Simulation summary

| compound | space group | system | expt. | functional | remark | result |
|---|---|---|---|---|---|---|
| AlFe₃ | Fm3̄m | +2.4% (111) biaxial strain | unstrained AlFe3 (D03, Fm-3m): ordered moment 2.14 μB (for Fe, the other Fe site, not Fe1) | r2SCAN | - | DOS within ~0.2 eV of EF 0.777 states/eV per atom; mean magnitude of the group velocity on the Fermi surface 3.366 10⁵ m/s; spin polarization ratio near the Fermi energy -57.24 %; largest atomic spin magnetic moment 2.701 μB; elastic strain energy 10.34 meV per atom; mean biaxial stress (tension positive) 6.332 GPa |
| Mn₄TaTi | F4̄3m | - | - | PET-OMat-S (machine-learned potential) | - | Voigt–Reuss–Hill shear modulus 55.75 GPa; Hill Young's modulus EH 152.2 GPa; C11 250.4 GPa; C12 155.8 GPa; C44 62.21 GPa; ν (Hill average) 0.365 |
| CdHgMgS₃ | P4̄m2 | - | - | r2SCAN | - | electron band mass 0.18 m_e |
| hawleyite (CdS) | - | strained +6.75% in shear between [001] and [110] | unstrained CdS (zincblende, F-43m): band gap 2.4 eV (300 K, direct) | SCAN0 | - | calculated band gap 2.82 eV |
| CdZn2Se3 | P3m1 | - | - | HISS | - | calculated smallest direct gap 2.272 eV |
| As₄B₃In | R3m | P = 10 GPa | - | MN15-L | - | DOS within ~0.2 eV of EF 0.181 states/eV per atom |
| BaCaOSe | P6₃mc | - | - | SevenNet-0 (machine-learned potential) | without LO-TO splitting | top zone-centre optical mode 563 1/cm |
| ordered BeS₀.₅Se₀.₅ | I4̄2d | - | - | PET-OMat-S (machine-learned potential) | - | bulk modulus B 83 GPa |
| half-Heusler GeHfPt | - | - | - | optB88-vdW | - | min. optical phonon freq. at Γ (imag. as negative) 169.3 1/cm |
| AlMoPt₆ | P4/mmm | - | - | HSE06 | - | calculated band gap 0.00 eV |
| LaSr | P6̄m2 | in the CaLa lattice | - | r2SCAN | - | in-plane ρλ product 21.17 10⁻¹⁶ Ω m²; ρλ product along [001] 12.34 10⁻¹⁶ Ω m² |
| Pt₂S₅SeV | P3m1 | - | - | rVV10 | without LO-TO splitting | top zone-centre optical mode 326 1/cm |
| VGaF6 | R-3 | +2.25% biaxial strain in the (0001) plane, other dimensions held | - | HSE06 | without LO-TO splitting | top zone-centre optical mode 669 1/cm |
| CGe₂PbSi₂ | P3m1 | +3% (112̄0) biaxial strain | - | PET-OMat-S (machine-learned potential) | - | min. optical phonon freq. at Γ (imag. as negative) 57.38 1/cm |
| C₆HfSi₅ | R3 | -3% (0001) biaxial strain | - | CHGNet 0.3.0 (machine-learned potential) | - | elastic strain energy 19.83 meV per atom; mean biaxial stress (tension positive) -8.877 GPa |
| 3R-AgInO₂ | - | under uniaxial strain of +1% in the [112̄0] direction | unstrained AgInO2 (3-layer polytype, R-3m): smallest direct gap 3.0 eV (powder, diffuse reflectance) | r2SCANh | - | calculated smallest direct gap 2.377 eV |
| ordered Ga₀.₅Al₀.₅P₀.₇₅Sb₀.₂₅ | C2 | - | - | r2SCAN+D3(BJ) | - | hole effective mass (harmonic mean over directions) 0.258 m_e |
| hexagonal antiperovskite Ba₃BiN | - | in the Ba₃NSb lattice | - | PBEsol | - | calculated smallest direct gap 0.681 eV |
| InB4P4Sb | I-4 | - | - | MS0 | - | hole effective mass (harmonic mean over directions) 0.533 m_e |
| Ga₂Ni₃W | P4/mmm | - | - | PET-OMat-S (machine-learned potential) | - | C44 102.8 GPa; ν (Hill average) 0.380; longitudinal wave speed cL in a polycrystal 4.691 km/s; aggregate shear-wave velocity VS 2.067 km/s; elastic Debye temperature θD 298.2 K |
| O₅STi₃ | P31m | - | - | SevenNet-0+D3(BJ) (machine-learned potential) | without LO-TO splitting | top zone-centre optical mode 532 1/cm |
| BeCd₂Te₃ | P3m1 | +1.2% (0001) biaxial strain | - | PBEsol+D3(BJ) | - | elastic strain energy 1.867 meV per atom; mean biaxial stress (tension positive) 0.932 GPa |
| Ag₂Br₆Ru | R3̄ | - | - | HSE06 | - | largest atomic spin magnetic moment 1.563 μB |
| AlC₂Hf₄Zn | P6̄m2 | - | - | HISS+SOC | - | DOS within ~0.2 eV of EF 0.325 states/eV per atom |